First-principles data

Compound	Space group	Theory	Result	lab value
Cs1 Li5 Se3	P4/nmm	PBE	calculated lowest direct bandgap 2.41 eV	-
Au1 Br4 Cs2	Cmmm	HSE06	calculated lowest direct bandgap 0.84 eV	-
RbBaCl3	Pnma	PBE	calculated lowest direct bandgap 4.84 eV	-
Ca1 Li1 P7	Pna21	r2SCANh	calculated lowest direct bandgap 2.48 eV; calculated density 1.95 g/cm³; formation energy with respect to competing phases 39 meV per atom	-
Br2 Cl3 Rb1 Tl4	Immm	HSEsol	calculated lowest direct bandgap 3.17 eV; calculated density 5.69 g/cm³; formation energy with respect to competing phases 2 meV per atom	-
Cs2 F5 O2 Pa1	C2/c	HSE06	calculated lowest direct bandgap 4.60 eV	-
As2 K3 Na3	Pn-3m	HSE06	calculated lowest direct bandgap 1.09 eV	-
BeB2S4	I-4	HSEsol	calculated lowest direct bandgap 3.12 eV; calculated density 2.75 g/cm³; formation energy with respect to competing phases -21 meV per atom	-
CoCl2 (cobalt(II) chloride)	P-3m1	r2SCAN+rVV10	calculated lowest direct bandgap 1.49 eV	CoCl2 (R-3m): optical gap 3.35 eV (single crystal, charge-transfer absorption edge)
Li2CN2 (lithium carbodiimide)	I4/mmm	PBE	calculated lowest direct bandgap 3.75 eV	-
Ba1 S2 Sn1	P21/c	r2SCAN+rVV10	calculated lowest direct bandgap 1.91 eV	band gap 2.4 eV (monoclinic)
LiClO4	P-43m	PBE	calculated lowest direct bandgap 5.89 eV	-
Cs1 F5 Mg2	I41md	r2SCAN	calculated lowest direct bandgap 6.60 eV	-
Bi1 Hf1 S6 Ta1	R3	HSE06	calculated lowest direct bandgap 2.24 eV	-
K2LiCoH6	Fm-3m	HSE06	calculated lowest direct bandgap 4.11 eV; calculated density 2.23 g/cm³	-
B-tantala	-	HSE06	calculated lowest direct bandgap 4.93 eV; calculated density 8.73 g/cm³; formation energy with respect to competing phases 9 meV per atom	Ta2O5 (Amm2): band gap 4.0 eV (powder, diffuse reflectance); Ta2O5 (α, tetragonal): density 8.53 g/cm³ (X-ray)